DFT results

With GGA-PBEsol, we obtain for NiAl2 [C2/m, No. 12] (-0.75% isotropic strain within the (100) plane) a volume of 13.2 Å³/atom.
With GGA-PBEsol, we obtain for chalcopyrite ZnGeP2 (uniaxially strained by +2% along [110]) a volume of 20.0 Å³/atom. In the lab, unstrained ZnGeP2 (I-42d) shows a volume of 20.05 Å³/atom (diffraction).
With HSE, we obtain for MgAgAlSe3 [Cm, No. 8] a volume of 25.3 Å³/atom.
With GGA-PBEsol, we obtain for CoNi3SiGe [P-6m2, No. 187] a volume of 11.0 Å³/atom.
Calculations on K2MgCoH6 [P-3m1, No. 164] (at p = 7.5 GPa) with r2SCAN+rVV10 yield a volume of 11.0 Å³/atom.
With rev-vdW-DF2, we obtain for VSnPtSe6 [P3m1] a volume of 22.5 Å³/atom.
With PET-OMat-S (machine-learned potential), we obtain for Cd3N2 [R-3c, No. 167] a volume of 16.2 Å³/atom.
With HSE, we obtain for Rh5Mn [P-3m1, No. 164] (remark: doubtful) a volume of 13.8 Å³/atom.
Calculations on HfPo [Fm-3m, No. 225] with PBEsol+SOC yield a volume of 26.5 Å³/atom. In experiments on HfPo (P63/mmc), the volume is 23.95 Å³/atom (diffraction).
With HSE, we obtain for A15 V3Sn [Pm-3n, No. 223] (uniaxially strained by -2.4% along [111]) a volume of 14.8 Å³/atom. In the lab, unstrained V3Sn (Pm-3n) shows a volume of 15.44 Å³/atom (diffraction).
Calculations on KV2Br6 [P-31m] (no spin) with r²SCAN yield a volume of 30.0 Å³/atom.
Calculations on CdRhCl6 [R-3, No. 148] with vdW-DF-C09 yield a volume of 20.9 Å³/atom.
With GGA-PBEsol, we obtain for Pt5NiCu4 [P4/mmm, No. 123] a volume of 13.2 Å³/atom.
Calculations on Sr2ZnPBi [Cmc2_1, No. 36] (at p = 4 GPa) with GGA-PBEsol yield a volume of 25.9 Å³/atom.
With GGA-PBEsol, we obtain for NiAl [Pmmn] a volume of 11.9 Å³/atom. As measured, NiAl (Pm-3m) has a volume of 11.96 Å³/atom (diffraction).
Calculations on RuMo4Ni [P3m1, No. 156] (at p = 7.5 GPa) with GGA-PBEsol yield a volume of 14.0 Å³/atom.
With SevenNet-0 (machine-learned potential), we obtain for Hg3GeO4 [P1] a volume of 19.6 Å³/atom.
Calculations on Hf4Fe3Ir [P4/mmm] with HSE12s (remark: doubtful) yield a volume of 18.1 Å³/atom.
With EAM (force field), we obtain for Fe3Co2PtNi2 [Fmmm] a volume of 11.3 Å³/atom.
With r²SCAN, we obtain for MgRuIn [Amm2] (-3.6% biaxial strain in the (001) plane) a volume of 16.3 Å³/atom.
With GGA-PBEsol, we obtain for BeHgGe2P4 [Fmm2, No. 42] a volume of 19.4 Å³/atom.
Calculations on Ta4NbGa3 [I4/mmm, No. 139] with SG4 yield a volume of 16.5 Å³/atom.
Calculations on YLu3Cu4C4 [Amm2] with GGA-PBEsol yield a volume of 14.7 Å³/atom.
With HSE, we obtain for ZnSe [P4_2/mnm, No. 136] a volume of 24.4 Å³/atom. In experiments on ZnSe (F-43m), the volume is 22.76 Å³/atom (diffraction).
Calculations on K2NiF4-type Ca2GeO4 (-1.5% isotropic strain within the (001) plane) with PET-OMat-S (machine-learned potential) yield a volume of 11.9 Å³/atom. Experiment gives unstrained Ca2GeO4 (Pnma) a volume of 14.46 Å³/atom (295 K, diffraction).
With SevenNet-l3i5 (machine-learned potential), we obtain for FePt2Rh [I-4m2, No. 119] a volume of 14.5 Å³/atom.
With MACE-MPA-0 (machine-learned potential), we obtain for CsAlTe2 [Immm, No. 71] (at p = 6 GPa) a volume of 32.9 Å³/atom.
With r²SCAN, we obtain for RbScGaF7 [Amm2, No. 38] (uniaxially strained by -1.2% along [001]) a volume of 13.4 Å³/atom.
Calculations on ferrocene (C10H10Fe) [P2_1/c, No. 14] (at p = 2 GPa) with rVV10 yield a volume of 8.0 Å³/atom.
With PET-MAD-S 1.6 (machine-learned potential), we obtain for Y2Ga2Se [R-3m, No. 166] (-1.5% isotropic strain within the (0001) plane) a volume of 21.9 Å³/atom.
Calculations on Rh4NiCu [P3m1, No. 156] (uniaxially strained by -2.4% along [0001]) with PET-OMat-S (machine-learned potential) yield a volume of 13.2 Å³/atom.
With HSEsol+SOC, we obtain for ZrAu4 [I4/m, No. 87] (+2% isotropic strain within the (001) plane) a volume of 17.4 Å³/atom.